DFT results

Crystal, Space group, Method, Remark, Calculated bandgap energy [eV], expt.
monoclinic aluminum antimonate, "P2/c, no. 13", HSE, -, 4.31, -
Fe4As2O9, Pbam, r2SCAN+U, -, 2.30, -
cubic Ce3Be3Cr2O12, "Ia-3d, no. 230", r2SCAN+U, -, 1.00, -
SmOF, R-3m, HSE, 4f levels left out, 6.24, -
trigonal KMg2ScS4, "P-3m1, no. 164", HSE, -, 3.19, -
Na2BaNb4O8, P63/mmc, HSE, -, 1.59, -
orthorhombic ordered K0.75Li0.25Si, "Pnma, no. 62", HSE, -, 1.99, -
orthorhombic KSr2BiTi4O12, "Pmm2, no. 25", HSE, -, 3.72, -
hexagonal LaPa7O19, "P-6c2, no. 188", r²SCAN, -, 3.30, -
cubic AlTi2O4, "Fd-3m, no. 227", GGA-PBEsol, -, 0.00, -
2H-AuAlO2, "P63/mmc, no. 194", HSE, -, 1.78, -
orthorhombic CsGaP, "Immm, no. 71", HSE, -, 0.44, -
half-Heusler TiNiSn, F-43m, HSE, -, 0.60, -
monoclinic Ag2ZnO2, "C2/c, no. 15", r²SCAN, -, 0.48, -
monoclinic LiTiOF3, "P21, no. 4", r2SCANh, -, 4.28, -
tetragonal yttrium oxyfluoride, -, r²SCAN, -, 5.59, YOF (R-3m): band gap 7.2 eV (powder)
Li2C6H2O4·2H2O, C2/m, r²SCAN, -, 1.75, -
trigonal BaB3N3F2, "P-3, no. 147", r2SCAN+rVV10, -, 4.94, -
Ag4MgBeSi2Se8, P-4, r²SCAN, -, 1.67, -
Ag3In8Ga, C2, r²SCAN, -, 0.00, -
trigonal mercuric bromide, "P-3m1, no. 164", HSE, -, 2.63, HgBr2 (Cmc21): band gap 3.5 eV
BN, F-43m, HSE, -, 5.79, "band gap 6.4 eV (zincblende, 300 K)"
monoclinic Na10CaPdSc6O16, "C2/m, no. 12", r²SCAN, -, 0.94, -
GeSe, Cmc21, r2SCAN+rVV10, -, 0.80, "GeSe (Pnma): band gap 1.0 eV (single crystal, optical absorption)"
monoclinic InGaSe3, "Cm, no. 8", r2SCAN+rVV10, -, 0.78, -
monoclinic Sn3W2O9, "C2, no. 5", r2SCANh, -, 2.91, -
trigonal Sb(BO3)(TeO3), "P31c, no. 159", DD-RSH-CAM with spin-orbit coupling, -, 5.70, -
tetragonal Zn2AsBr, "I-42d, no. 122", HSE, -, 2.20, -
monoclinic LiGeTaO5, "P21/c, no. 14", HSE, -, 5.66, -
Mg2CdS3, Cmc21, G0W0 with spin-orbit coupling, -, 4.40, -
trigonal beryllium perrhenate, "P-3m1, no. 164", HSE, -, 5.02, -
ScAlN2, P3m1, HSE, -, 4.09, -